First-principles data

Compound	Symmetry	System	Functional	Remark	Result	observed
LiBiBr4	C2/m	free-standing 2D crystal, 2-layer	HSE06@PBE	-	computed band gap E_g 3.3 eV	-
PdTe2	P-3m1	(10-10) facet, t_film = 3.5 Å	optB88-vdW	doubtful: it includes the strain energy of another functional's geometry	surface energy γ 0.4 J m⁻²	-
Ag3Cu3Sn2	Pmm2	Pd-on-Ag substitution (site 2 of 2), biaxially strained by -0.75% in the ordered crystal's own (100) plane, 1 out of 12	DFT-LDA	-	lattice parameter a 4.466 angstrom; unit-cell parameter b 5.672 angstrom; unit-cell parameter c 4.853 angstrom; average distance from the dopant site to its 12 nearest neighbors 2.765 angstrom; ΔV/V (per-atom volumes) -0.378 %	-
GaAl2Bi3	Imm2	(010) facet, t_film = 13.5 Å	DFT (PBEsol)	-	ionization energy 4.3 eV	-
In3Ga2AlN6	P3m1	Fe-on-Ga substitution (site 2 of 2), site fraction 1/6	r²SCAN+rVV10	-	total magnetic moment per cell 5 μB; largest atomic spin magnetic moment 3.592 μB	-
CaZnF4	Cmmm	Al-on-Ca substitution, site fraction 1/4	DFT (PBEsol)	-	lattice parameter a 6.854 angstrom; unit-cell parameter b 6.989 angstrom; unit-cell parameter c 3.312 angstrom; average distance from the dopant site to its 6 nearest neighbors 1.845 angstrom; ΔV/V (per-atom volumes) -2.737 %	-
Sn3Bi2	P-3m1	(0001) facet, t_film = 14.0 Å	r²SCAN+SOC	-	work function 4.0 eV	-
SnSi2Ge3N8	Pm	-	PET-OMat-S (machine-learned potential)	-	mean atomic volume 13 A^3/atom	-
Sn4Si3GeO16	Immm	-	r²SCAN+rVV10	-	mean atomic volume 10 A^3/atom	-
AgNO2	Imm2	S-on-N substitution, site fraction 1/8	DFT (r2SCAN)	doubtful: it includes the strain energy of another functional's geometry	substitution energy -1.7 eV	-
PbSnSSe	R3m	-	DFT (PBE)	-	lattice parameter a 4.258 angstrom; unit-cell parameter c 20.99 angstrom; density 6.604 g/cm3; ⟨d_NN⟩ 2.945 angstrom; shortest interatomic distance 2.933 angstrom	-
V3Co	Pm-3n	neutral Co monovacancy, Co-rich case, periodic cell with 32 atoms	DFT (PBE)	doubtful: it includes the strain energy of another functional's geometry	E_f 3.5 eV	-
InGa3Te2SeS	Cm	-	MACE-MPA-0+D3(BJ) (machine-learned potential)	-	mean atomic volume 28 A^3/atom	-
Hf3SeS5	-	free-standing 2D crystal	DFT (PBEsol)	-	electron affinity χ 5.8 eV	-
YSc2N3	Immm	C substituting for N (site 2 of 2), 16.7% C	vdW-DF2	doubtful	total magnetic moment per cell 0.192 μB; largest atomic spin magnetic moment 0.089 μB	-
orthorhombic Bi2S3	-	free-standing 2D crystal, 1-layer-thick film	PBE+D3(BJ)	-	computed band gap E_g 1.5 eV	bulk Bi2S3 (orthorhombic, Pnma): band gap 1.3 eV
PtPdNi2Ge4	Pm	-	MACE-MPA-0 (machine-learned potential)	-	K_0 122 GPa	-
ScAlO3	R3m	-	SevenNet-l3i5+D3(BJ) (machine-learned potential)	-	mean atomic volume 10 A^3/atom	ScAlO3 (Pnma): volume 9.30 Å³/atom (283 K, diffraction)
Ba2CuHgS4	P4/mmm	Bi-on-Hg substitution, site fraction 1/4	PBE+D3(BJ)	doubtful: it includes the strain energy of another functional's geometry	substitution energy 0.7 eV	-
Ga2Al4PAs5	P3m1	neutral Al monovacancy (site 4 of 4), 36-atom supercell, referenced to the pure elements	DFT (PBEsol)	doubtful	E_f 3.8 eV	-
Mg5CdO6	C2/m	(100) facet, t_film = 9.2 Å	DFT (PBE)	-	computed band gap E_g 1.0 eV	-
BiSbTe3	-	neutral Bi monovacancy in a sheet, 20 atoms per supercell	PW91	doubtful: the moment doesn't fit the electron count, so bands are partly filled on this k-mesh	total magnetic moment per cell 0.746 μB; largest atomic spin magnetic moment 0.055 μB	-
MnFeTe2	P-3m1	-	DFT (PBEsol)	-	enthalpy of formation 0.0 eV atom⁻¹	-
BaSi2	P6/mmm	(11-20) facet, t_film = 6.2 Å	PBE+D3	doubtful: it includes the strain energy of another functional's geometry	surface energy γ 0.6 J m⁻²	-